Simulation summary

Task: estimate the r²SCAN result for B2TaZr4 (space group P21/m, #11).
Answer: total magnetic moment per atom 0.00 μB per atom

Task: estimate the r²SCAN result for GeMn2Sr (space group Pna21, #33).
Answer: total magnetic moment per atom 0.06 μB per atom

Q: What does r²SCAN give for Ge3N4W (space group P-3m1, #164)?
A: The total magnetic moment per atom is 0.00 μB per atom.

Task: estimate the r²SCAN result for Al3IrMo (space group Cmcm, #63) (remark: the magnetic order is undecided).
Answer: total magnetic moment per atom 0.14 μB per atom

Q: What does SCAN give for Ba8S2Se5 (space group I4/mmm, #139)?
A: The total magnetic moment per atom is 0.00 μB per atom.

Task: estimate the r2SCAN+rVV10 result for LiAuSe2 (space group C2/m).
Answer: total magnetic moment per atom 0.00 μB per atom

Task: estimate the r²SCAN result for ScHf3N5 (space group P63/mmc).
Answer: total magnetic moment per atom 0.00 μB per atom

Q: What does r2SCAN+rVV10 give for BaCrSb (space group P4/nmm, #129)?
A: The total magnetic moment per atom is 0.00 μB per atom.

Q: What does r²SCAN give for MoMnP (space group Pnma)?
A: The total magnetic moment per atom is 0.00 μB per atom.

Task: estimate the r2SCAN+rVV10 result for Tm2GeTe4 (space group C2/m) (remark: 4f moments left out).
Answer: total magnetic moment per atom 0.00 μB per atom

Task: estimate the r²SCAN result for Mg4HfN4 (space group C2/c).
Answer: total magnetic moment per atom 0.00 μB per atom

Q: What does r²SCAN give for BN3Zn3 (space group R32, #155) (remark: the magnetic order is undecided)?
A: The total magnetic moment per atom is 0.04 μB per atom.

Task: estimate the r²SCAN result for Ir2O6Si (space group Pnma, #62).
Answer: total magnetic moment per atom 0.00 μB per atom

Q: What does r²SCAN give for NiTi (space group P31m, #157)?
A: The total magnetic moment per atom is 0.20 μB per atom.

Q: What does r²SCAN give for ordered In0.5Al1.5O3 (space group R3, #146)?
A: The total magnetic moment per atom is 0.00 μB per atom.

Task: estimate the r²SCAN result for Cu2NbO3 (space group Pca21, #29) (remark: the magnetic order is undecided).
Answer: total magnetic moment per atom 0.05 μB per atom

Measurements on FeLiO4P (Pnma) find a saturation moment per atom of 0.6286 μB (orthorhombic olivine, single crystal, in a saturating field, 5 K, pulsed-field magnetization).
Task: estimate the HSE06 result for triphylite (FeLiO4P).
Answer: total magnetic moment per atom 0.00 μB per atom

Task: estimate the r²SCAN result for V5Mn4C3 (space group I4/mmm).
Answer: total magnetic moment per atom 0.54 μB per atom

Task: estimate the r2SCANh result for Rh2WO6 (space group Pbcn).
Answer: total magnetic moment per atom 0.00 μB per atom

Q: What does r²SCAN give for MgTi2Au (space group Pm) (remark: the magnetic order is undecided)?
A: The total magnetic moment per atom is 0.00 μB per atom.

Q: What does r²SCAN give for VRu3Rh2Ir2 (space group Fmmm)?
A: The total magnetic moment per atom is 0.00 μB per atom.

Q: What does r²SCAN give for N3TaZr (space group P6/mmm, #191)?
A: The total magnetic moment per atom is 0.00 μB per atom.

Task: estimate the r2SCAN+rVV10 result for BiIrO5Y (space group Pnma, #62) (remark: the magnetic order is undecided).
Answer: total magnetic moment per atom 0.02 μB per atom

Q: What does r²SCAN give for Si5Sr3Tm2 (space group P21/m, #11) (remark: 4f moments left out; the magnetic order is undecided)?
A: The total magnetic moment per atom is 0.02 μB per atom.